Calculated properties

## BiNbO6Sn2 in P4/mmm, no. 123
WC results
computed electronic band gap: 0.00 eV

## A7 antimony, under uniaxial strain of +0.75% in the [0001] direction
PET-OMat-S (machine-learned potential) results
remark: without LO-TO splitting
ω_max(Γ): 149 1/cm
expt.: Sb (R-3m): highest zone-centre phonon 150 cm⁻¹ (at room temperature, by Raman spectroscopy, on crystalline antimony of 99.999% purity)